Calculated properties

Neutral V(Se) in C3Se2Cl4 [P21/m, monoclinic] (36-atom cell) was studied in DD-RSH-CAM, where its calculated maximum gap around the Fermi energy equals 2.842 eV and its calculated HOMO-LUMO gap equals 2.842 eV. A neutral Cd vacancy in Sr2CdO3 [Imm2] (30-atom cell) was studied in hybrid DFT (HSE06), where its calculated maximum gap around the Fermi energy equals 2.588 eV, its calculated HOMO-LUMO gap equals 0.463 eV, its total magnetic moment per cell equals 2 μ_B and its largest single-site spin moment (m_max) equals 0.267 μ_B. Within WC, neutral O(i) in Pb7SnS6Se2 [P-1, triclinic] (32-atom cell) is found to have a calculated maximum gap around the Fermi energy of 0.274 eV and a calculated HOMO-LUMO gap of 0.274 eV. Within hybrid DFT (HSE06), CdHgZn2Se4 [P-42m, tetragonal] is found to have a calculated maximum gap around the Fermi energy of 1.382 eV and a calculated HOMO-LUMO gap of 1.382 eV. Within hybrid DFT (HSE06), BaMnCO3F2 [P63/m, hexagonal] is found to have a calculated maximum gap around the Fermi energy of 5.449 eV, a calculated HOMO-LUMO gap of 5.449 eV and a largest single-site spin moment (m_max) of 4.360 μ_B. Zn(Hg) (site 1 of 2) in MgCd3Hg2Te6 [P1, triclinic] (1 in 4) was studied in DD-RSH-CAM, where its calculated maximum gap around the Fermi energy equals 1.359 eV and its calculated HOMO-LUMO gap equals 1.359 eV. Within DSH, a neutral Zr-on-Hf antisite in HfZrO4 [I41md] (24-atom cell) is found to have a calculated maximum gap around the Fermi energy of 6.923 eV and a calculated HOMO-LUMO gap of 6.923 eV. Within hybrid DFT (HSE06), Br(Te) (site 1 of 2) in LaYCu2O2Te2 [P4mm, tetragonal] (1 in 8) is found to have a calculated maximum gap around the Fermi energy of 1.280 eV and a calculated HOMO-LUMO gap of 0.000 eV. Within DD-RSH-CAM, K2Li2ThS4 [C2/m] is found to have a calculated maximum gap around the Fermi energy of 4.316 eV and a calculated HOMO-LUMO gap of 4.316 eV. A substitutional vanadium impurity at the Cu site in GeCu2O4 [Fddd, orthorhombic] (1 in 8) was studied in hybrid DFT (HSE06) (remark: doubtful: the moment doesn't fit the electron count, so bands are partly filled on this k-mesh), where its calculated maximum gap around the Fermi energy equals 2.231 eV, its calculated HOMO-LUMO gap equals 0.000 eV, its total magnetic moment per cell equals 1.5 μ_B and its largest single-site spin moment (m_max) equals 1.664 μ_B. CrAuF6 [R-3] was studied in hybrid DFT (HSE06), where its calculated maximum gap around the Fermi energy equals 3.237 eV, its calculated HOMO-LUMO gap equals 1.972 eV and its largest single-site spin moment (m_max) equals 2.446 μ_B. Within HISS, MgGd3AlS7 [P63, hexagonal] is found to have a calculated maximum gap around the Fermi energy of 3.796 eV, a calculated HOMO-LUMO gap of 3.796 eV and a largest single-site spin moment (m_max) of 7.017 μ_B. Within hybrid DFT (HSE06), Sn(Sb) (site 4 of 4) in HgGa4Sb4Se [Cm, monoclinic] (1 in 12) is found to have a calculated maximum gap around the Fermi energy of 0.251 eV and a calculated HOMO-LUMO gap of 0.000 eV. Ru(In) in CdIn2O4 [I41/amd, tetragonal] (1 in 8) was studied in r2SCAN0 (remark: doubtful: the cell isn't fully relaxed), where its calculated maximum gap around the Fermi energy equals 2.036 eV, its calculated HOMO-LUMO gap equals 2.036 eV, its total magnetic moment per cell equals 1 μ_B and its largest single-site spin moment (m_max) equals 0.785 μ_B. As(Se) in Ga2SeTe2 [Cc, monoclinic] (1 in 6) was studied in DD-r2SCANH, where its calculated maximum gap around the Fermi energy equals 1.345 eV, its calculated HOMO-LUMO gap equals 1.345 eV, its total magnetic moment per cell equals 1 μ_B and its largest single-site spin moment (m_max) equals 0.433 μ_B. Measurements on undoped Ga2SeTe2 (defect zincblende, vacancies without long-range order, F-43m) find a band gap of 1.27 eV (optical transmission and reflectance). Within hybrid DFT (HSE06), stannite Cu2CdSiTe4 [I-42m, tetragonal] is found to have a calculated maximum gap around the Fermi energy of 1.272 eV and a calculated HOMO-LUMO gap of 1.272 eV. Neutral V(S) (site 5 of 5) in CdS [R3m, rhombohedral] (40-atom cell) was studied in hybrid DFT (HSE06), where its calculated maximum gap around the Fermi energy equals 1.750 eV and its calculated HOMO-LUMO gap equals 1.750 eV. Measurements on undoped CdS (greenockite, P63mc) find a band gap of 2.4 eV. Sn3O4 [P21/c] was studied in hybrid DFT (HSE06), where its calculated maximum gap around the Fermi energy equals 2.485 eV and its calculated HOMO-LUMO gap equals 2.485 eV. When Sn3O4 (P21/c) is measured, the band gap is 2.61 eV (nanostructure, diffuse reflectance). Within HISS, B3N2P [C222, orthorhombic] is found to have a calculated maximum gap around the Fermi energy of 3.054 eV and a calculated HOMO-LUMO gap of 3.054 eV. Within GW (G0W0 from HSE06), a substitutional vanadium impurity at the Zn site (site 3 of 3) in alpha-Zn3P2 (1 in 24) (remark: doubtful) is found to have a calculated maximum gap around the Fermi energy of 0.637 eV and a calculated HOMO-LUMO gap of 0.637 eV. As measured, undoped Zn3P2 (P42/nmc) has a band gap of 1.5 eV (300 K, direct). Within DFT (LDA), BaGa2SiSe6 [P1, triclinic] is found to have a calculated maximum gap around the Fermi energy of 2.128 eV and a calculated HOMO-LUMO gap of 2.128 eV. In experiments on BaGa2SiSe6 (trigonal, R3), the band gap is 2.88 eV. A neutral Si interstitial in TiSi3O8 [P3] (36-atom cell) was studied in hybrid DFT (HSE06), where its calculated maximum gap around the Fermi energy equals 3.130 eV and its calculated HOMO-LUMO gap equals 2.226 eV. As(Se) in AgAlSnSe4 [I-4, tetragonal] (1 in 20) was studied in hybrid DFT (HSE06), where its calculated maximum gap around the Fermi energy equals 1.359 eV, its calculated HOMO-LUMO gap equals 1.359 eV, its total magnetic moment per cell equals 1 μ_B and its largest single-site spin moment (m_max) equals 0.420 μ_B. Experimentally, undoped AgAlSnSe4 (tetragonal) has a band gap of 1.85 eV. 8H-SiC was studied in hybrid DFT (HSE06), where its calculated maximum gap around the Fermi energy equals 2.663 eV and its calculated HOMO-LUMO gap equals 2.663 eV. In the lab, it shows a band gap of 2.86 eV (8H, indirect, exciton gap). Within ωB97X, Al4N3P [Cmc21, orthorhombic] is found to have a calculated maximum gap around the Fermi energy of 7.681 eV and a calculated HOMO-LUMO gap of 7.681 eV. Sr2TeI2 [P-3m1, trigonal] was studied in rVV10, where its calculated maximum gap around the Fermi energy equals 2.576 eV and its calculated HOMO-LUMO gap equals 2.576 eV. MgGeP2 [I-42d] was studied in DD-r2SCANH, where its calculated maximum gap around the Fermi energy equals 2.287 eV and its calculated HOMO-LUMO gap equals 2.287 eV. Experiment gives MgGeP2 (sphalerite, F-43m) a band gap of 2.0 eV. Mg3Zn3S5Se [Cm, monoclinic] was studied in DFT-PBEsol, where its calculated maximum gap around the Fermi energy equals 2.450 eV and its calculated HOMO-LUMO gap equals 2.450 eV. CdHgSTe [I212121, orthorhombic] was studied in LMBJ, where its calculated maximum gap around the Fermi energy equals 0.895 eV and its calculated HOMO-LUMO gap equals 0.895 eV. Within hybrid DFT (HSE06), Pt substituting for Si in Zn2SiO4 [I-42d] (1 in 4) is found to have a calculated maximum gap around the Fermi energy of 2.294 eV, a calculated HOMO-LUMO gap of 2.294 eV, a total magnetic moment per cell of 2 μ_B and a largest single-site spin moment (m_max) of 0.974 μ_B. Measurements on undoped Zn2SiO4 (willemite, R-3) find a band gap of 5.4 eV. Within DD-r2SCANH, a neutral Li vacancy (8-fold site) in Li4RuH6 [R-3c] (44-atom cell) (remark: doubtful: the cell's symmetry or starting geometry may have kept it from a lower structure) is found to have a calculated maximum gap around the Fermi energy of 2.252 eV, a calculated HOMO-LUMO gap of 1.242 eV and a largest single-site spin moment (m_max) of 0.290 μ_B. Within HISS, Cs2Pt3S4 [Fmmm] is found to have a calculated maximum gap around the Fermi energy of 3.151 eV and a calculated HOMO-LUMO gap of 3.151 eV.